DFT results

Al2As2InP (space group #44), at 1 GPa / DSH / computed lowest direct band-gap energy E_dir 2.528 eV
Rb3BrI2 (space group P-3m1), on the lattice of K3BrI2 / r2SCAN meta-GGA / computed lowest direct band-gap energy E_dir 4.683 eV
AlGeSbSe (space group #156) / HSE06+D3(BJ) / computed lowest direct band-gap energy E_dir 1.112 eV / hole effective mass (harmonic mean over directions) 0.257 m0
Ba3Lu2O6 (space group #139) / DFT-LDA / computed lowest direct band-gap energy E_dir 2.562 eV
ordered Mg0.25Hg0.25Zn0.5S (space group #160), -2.4% biaxial strain in the (0001) plane / HSE06 hybrid DFT / computed lowest direct band-gap energy E_dir 1.909 eV / strain energy 9.681 meV atom⁻¹ / direction-averaged in-plane stress σip (positive for tension) -2.992 GPa
GeBiTe3 (space group R-3), +4.5% uniaxial strain along [1-100] / DD-r²SCANH / computed lowest direct band-gap energy E_dir 0.686 eV
BeHgS2 (space group #160) / r2SCAN meta-GGA / computed lowest direct band-gap energy E_dir 1.207 eV
Mg2O7SrTi2 (space group #44), at 12 GPa / evGW0@PBEsol / computed lowest direct band-gap energy E_dir 5.050 eV
GeSi4Sn (space group #44), at 1 GPa / HSE06 hybrid DFT / computed lowest direct band-gap energy E_dir 0.875 eV
ordered Sn0.25Ge0.75S (space group #6) / DFT-LDA / computed lowest direct band-gap energy E_dir 1.107 eV; vs lab value: Sn0.25Ge0.75S (Pnma): smallest direct gap = 1.43 eV (nanostructure, diffuse reflectance)
ordered AlP0.5Sb0.5 (space group #160), at 3 GPa / B1WC / computed lowest direct band-gap energy E_dir 1.435 eV
CaLi2Se2 (space group #164) / HSE06 hybrid DFT / computed lowest direct band-gap energy E_dir 4.352 eV
C2N4Si (space group #224), at 4 GPa / TPSSh / computed lowest direct band-gap energy E_dir 5.333 eV
Br4HfI2Rb2 (space group #12), -1.2% uniaxial strain along [010] / HISS / computed lowest direct band-gap energy E_dir 4.342 eV
fergusonite LuNbO4 (space group C2/c), +1% biaxial strain in the (001) plane / HSE06 hybrid DFT / computed lowest direct band-gap energy E_dir 5.429 eV / strain energy 1.580 meV atom⁻¹ / direction-averaged in-plane stress σip (positive for tension) 1.962 GPa
BiKS2 (space group #164) / HSE06 hybrid DFT / computed lowest direct band-gap energy E_dir 2.459 eV; vs lab value: BiKS2 (alloy, Fm-3m): band gap = 1.23 eV (diffuse reflectance)
ordered ZnGe0.5Si0.5N2 (space group #6) / HSE12 / computed lowest direct band-gap energy E_dir 2.444 eV
alpha-BiFeO3, +2% biaxial strain in the (10-10) plane, other dimensions held / DSH / computed lowest direct band-gap energy E_dir 4.600 eV / largest on-site spin moment 4.346 μB; vs lab value: BiFeO3 (R3c): ordered moment = 3.9 μB (for Fe, give or take 0.2, including the spin that spreads onto neighbouring oxygen, at 5 K, by inelastic neutron scattering, on a single crystal)
PO2 (space group Im-3) / HSE06+D3(BJ) / computed lowest direct band-gap energy E_dir 5.002 eV
Mg3HgS3Se (space group Cm) / DD-r²SCANH / computed lowest direct band-gap energy E_dir 3.174 eV
Na2HgBr2I2 (space group P1), on the lattice of Ag2HgBr2I2 / evGW@r²SCAN / computed lowest direct band-gap energy E_dir 5.044 eV
ScAgSe2 (space group R3m), +3% uniaxial strain along [0001] / LDA (VWN) / computed lowest direct band-gap energy E_dir 0.922 eV
BrCdHO (space group #186), +4.5% biaxial strain in the (0001) plane, other dimensions held / HISS / computed lowest direct band-gap energy E_dir 3.467 eV
Li2BaSe2 (space group I4/mmm), on the lattice of Li2BaTe2 / DFT (PBEsol) / computed lowest direct band-gap energy E_dir 1.876 eV
ordered Hg0.6Zn0.4Te (space group #160) / r²SCAN-L (remark: doubtful: the gap is so narrow that the bands may be crossed or inverted) / computed lowest direct band-gap energy E_dir 0.078 eV
O8ScSi2Ta (space group #82) / PBE0 / computed lowest direct band-gap energy E_dir 6.071 eV
Li4BaP2 (space group R-3m), on the lattice of Li4BaAs2 / mBJ / computed lowest direct band-gap energy E_dir 2.052 eV
SnSi5 (space group Cmc21) / HSE06 hybrid DFT / computed lowest direct band-gap energy E_dir 0.901 eV
MgPb2S4Sn (space group #10) / HISS / computed lowest direct band-gap energy E_dir 0.254 eV
HfTiS2Se2 (space group C2/m) / HISS / computed lowest direct band-gap energy E_dir 0.996 eV
AgCuIn2Te4 (space group #82) / r2SCAN meta-GGA / computed lowest direct band-gap energy E_dir 0.437 eV
Ag2GeMgS4 (space group #82) / DD-RSH-CAM / computed lowest direct band-gap energy E_dir 2.882 eV